## Ga$_{4}$C (space group R-3m, rhombohedral), -1% equibiaxial strain in (0001)
DFT (r2SCAN) results
a: 7.430 Å
c: 17.22 Å
theoretical density: 5.280 g/cm3
mean nearest-neighbour (NN) spacing: 2.042 Å
smallest first-neighbour distance of gallium: 2.088 Å
maximum first-shell Ga–neighbour separation r$_{max}$: 2.642 Å

## Ba$_{3}$C (space group P6$_{3}$/mcm, hexagonal), -1% equibiaxial strain in (0001)
DFT (PBE) results
a: 7.701 Å
c: 7.374 Å
theoretical density: 3.718 g/cm3
mean nearest-neighbour (NN) spacing: 2.814 Å
smallest first-neighbour distance of barium: 2.814 Å
maximum first-shell Ba–neighbour separation r$_{max}$: 2.814 Å

## Au2In (space group P63/mmc)
DFT (PBEsol) results
a: 4.740 Å
c: 5.716 Å
theoretical density: 15.19 g/cm3
mean nearest-neighbour (NN) spacing: 2.777 Å

## Nd4IrNi6Si6 (space group Im-3m)
DFT (PBE) results
a: 8.228 Å

## cubic Cu2Se (space group Fm-3m)
DFT (r2SCAN) results
a: 5.779 Å
theoretical density: 7.090 g/cm3
mean nearest-neighbour (NN) spacing: 2.503 Å
measured: a = 5.749 Å (C1 (fluorite or antifluorite type)), density = 6.835 g/cm³ (berzelianite, X-ray)

## tetragonal Nb$_{4}$N$_{3}$
DFT (PBEsol) results
a: 4.358 Å
c: 8.580 Å
theoretical density: 8.428 g/cm3
mean nearest-neighbour (NN) spacing: 2.155 Å
measured: a = 4.382, c = 8.632 Å (tetragonal ordered); NbN0.75 (alloy, γ, I4/mmm): density = 8.32 g/cm³ (pycnometric)

## W$_{4}$S$_{7}$Te (space group P3m1, trigonal)
PBE+D3(BJ) results
a: 3.193 Å
c: 24.67 Å
theoretical density: 8.288 g/cm3
mean nearest-neighbour (NN) spacing: 2.437 Å
smallest first-neighbour distance of tungsten: 2.399 Å
maximum first-shell W–neighbour separation r$_{max}$: 2.705 Å

## Y$_{3}$LuO$_{6}$ (space group Cm, monoclinic)
DFT (PBE) results
a: 13.30 Å
lattice parameter b: 3.649 Å
c: 6.303 Å
theoretical density: 6.618 g/cm3
mean nearest-neighbour (NN) spacing: 2.249 Å
interaxial angle β in the conventional cell: 118.1 degrees

## ZrTaW4N6 (space group P3m1), +1% biaxial strain in the (0001) plane
DFT (PBEsol) results
a: 2.952 Å
c: 16.62 Å
theoretical density: 14.45 g/cm3
mean nearest-neighbour (NN) spacing: 2.163 Å
smallest first-neighbour distance of tantalum: 2.203 Å
maximum first-shell Ta–neighbour separation r$_{max}$: 2.206 Å

## HInO2 (space group Pmn21), +1.5% uniaxial strain along [001]
DFT (PBEsol) results
a: 3.282 Å
lattice parameter b: 4.529 Å
c: 5.374 Å
theoretical density: 6.145 g/cm3
mean nearest-neighbour (NN) spacing: 1.433 Å
smallest first-neighbour distance of oxygen: 1.083 Å
measured: HInO2 (Pmn21): a = 3.27, b = 4.56, c = 5.26 Å (diffraction, on the paper's own axes); unstrained HInO2 (Pmn21): density = 6.25 g/cm³ (X-ray density)

## FeCo2Ni (space group P-6m2)
DFT (PBEsol) results
a: 2.452 Å
c: 8.085 Å
theoretical density: 9.168 g/cm3
mean nearest-neighbour (NN) spacing: 2.448 Å

## TlGeI$_{3}$ (space group R3m, rhombohedral), -0.8% [0001] uniaxial strain
DFT (r2SCAN) results
a: 8.253 Å
c: 11.04 Å
theoretical density: 5.032 g/cm3
mean nearest-neighbour (NN) spacing: 2.893 Å
smallest first-neighbour distance of germanium: 2.753 Å
maximum first-shell Ge–neighbour separation r$_{max}$: 3.306 Å